First-principles data

According to HSE06, In2Ga5Sb7 in R3m has a theoretical smallest direct gap of 0.280 eV. According to r2SCAN, Ca2Sc3Se6 in C2/m has a formation energy of -2.1 eV/atom. At the r2SCAN level, alpha-nickel(II) sulfide (biaxial ε∥ = -0.75%, (0001) plane) shows a lattice constant a of 3.387 Å, a lattice constant c of 5.251 Å, a density of 5.777 g/cm³, a mean distance to the nearest neighbour of 2.355 Å, a shortest distance from Ni to its first shell of neighbours of 2.355 Å and a longest distance from Ni to its first shell of neighbours of 2.626 Å. In experiments on unstrained NiS (NiAs type, P63/mmc), the density is 5.5 g/cm³. In experiments on unstrained NiS (β, NiAs type, P63/mmc), a = 3.43, c = 5.31 Å. According to HSE06, orthorhombic Ni2MgO3 in Immm, no. 71 has a magnetic moment of 0.7 μB/atom. According to HSE06, higher manganese silicide Mn4Si7 (under uniaxial strain of -0.8% in the [001] direction) has a theoretical band gap of 1.5 eV. As measured, unstrained Mn4Si7 (P-4c2) has a band gap of 0.6 eV (from intrinsic conduction above 500 C, compositions MnSi1.73 to MnSi1.75). According to r2SCAN, orthorhombic lithium aluminum selenide in Aem2, no. 39 has an onset of strong absorption (10 per μm) of 4.075 eV, a reflectance at 589 nm of 16.43 %, a refractive index at 589 nm of 2.363, an extinction coefficient at 589 nm of 0.001, a refractive index at 193 nm of 2.420 and an extinction coefficient at 193 nm of 1.788. At the r²SCAN+rVV10 level, CS2 in R-3c shows a formation energy of 0.2 eV/atom. According to GAM, cubic Rh4FeZr in F-43m, no. 216 has a magnetic moment of 0.8 μB/atom. According to PET-OMat-S (machine-learned potential), Ga4P3Bi in I-42m has a shear modulus (Hill average) of 40.03 GPa, a Young's modulus (Hill average) of 98.26 GPa, an elastic constant C11 of 97.99 GPa, an elastic constant C12 of 41.21 GPa, an elastic constant C13 of 41.34 GPa and an elastic constant C33 of 96.89 GPa. According to HSE06+D3, triclinic C8H16N2O8S2 in P-1, no. 2 (external pressure of 6 GPa) has a volume of 8 Å³/atom. As measured, C8H16N2O8S2 (P-1) at ambient pressure has a volume of 9.32 Å³/atom (295 K, diffraction). According to rVV10, monoclinic Si2H2Cl4 in P21/c, no. 14 (external pressure of 2 GPa) has a lowest optical phonon at the zone centre (negative if imaginary) of 49.16 cm⁻¹. At the BLYP level, rhombohedral Al4CuCo2Pt in R-3m, no. 166 shows a density of states within about 0.2 eV of the Fermi level of 0.336 states/eV per atom. According to PBEsol, cubic Co2ZrMg in Fm-3m, no. 225 has a formation energy of -0.2 eV/atom. According to PBEsol, HfPd3Te2Se6 in P1 has a density of states within about 0.4 eV of the Fermi level of 0.389 states/eV per atom. According to HSE06, orthorhombic ordered Ba0.5Sr0.5NiZnGe2 in C222, no. 21 (external pressure of 8 GPa) has a density of states within about 0.2 eV of the Fermi level of 0.347 states/eV per atom. At the PBEsol level, FeGaAl in P42/mmc (remark: not the ground state) shows a transverse speed of sound in a polycrystal of 3.456 km/s and an elastic Debye temperature of 464.3 K. At the HSE12s level, Hf4Fe4Cu2Rh2AlIn3 in Fmm2 (remark: not the ground state) shows a theoretical band gap of 0.0 eV. At the optB88-vdW level, monoclinic ordered Rb0.5K0.5Cu2Cl2I in Pm, no. 6 (biaxial ε∥ = +4.5%, (100) plane) shows an electron effective mass of 0.36 m_e. According to v2-sregTM, hexagonal InV2N in P63/mmc, no. 194 has a density of states within about 0.2 eV of the Fermi level of 0.738 states/eV per atom. At the HSE06 level, chalcopyrite copper aluminum diselenide (biaxial ε∥ = +3%, (100) plane) shows an electron effective mass of 0.16 m_e. According to RPA@r²SCAN, rhombohedral Al4Ag in R-3m, no. 166 has a formation energy of 0.0 eV/atom. According to OFR2, tetragonal CuRuW in I4mm, no. 107 has a reflectance at 589 nm of 54.63 %, a refractive index at 589 nm of 4.285, an extinction coefficient at 589 nm of 3.138, a refractive index at 193 nm of 1.284 and an extinction coefficient at 193 nm of 2.861. At the r²SCAN-L level, Zr3Pd5 in P4/mmm (+0.75% uniaxial strain along [110]) shows a density of states within about 0.2 eV of the Fermi level of 0.554 states/eV per atom. According to MACE-MPA-0 (machine-learned potential), Cd2BiPO6 in Cmc21 (remark: without LO-TO splitting) has a highest zone-center phonon of 978 cm-1. At the LDA level, rhombohedral ZrIn2I6 in R-3, no. 148 (remark: doubtful: it includes the strain energy of another functional's geometry) shows a formation energy of -1.2 eV/atom. At the PBEsol+D3(BJ) level, rhombohedral CsCl3 in R-3m, no. 166 shows a volume of 45 Å³/atom. According to r2SCAN, rhombohedral ordered Mg0.4Cd0.6S0.6Se0.4 in R3m, no. 160 has an electron effective mass of 0.19 m_e. At the HSE06 level, Ba6SiGeO2 in P4/mmm shows a bulk modulus of 42 GPa. At the PBEsol level, monoclinic AlPdF6 in C2/m, no. 12 (using the PdInF6 cell parameters) (remark: doubtful: the average over energy may be far from the value at the Fermi level itself, and can even change the other way) shows a density of states within about 0.2 eV of the Fermi level of 0.668 states/eV per atom. According to HSEsol, monoclinic W2SrSe6 in C2/m, no. 12 has a theoretical band gap of 0.9 eV. At the PET-OMat-S (machine-learned potential) level, tetragonal Ga2CS in P-4m2, no. 115 (remark: without LO-TO splitting) shows a highest zone-center phonon of 611 cm-1. At the HSE06 level, trigonal ordered In2.5Al0.5N2Sb in P3m1, no. 156 shows a formation energy of 0.0 eV/atom.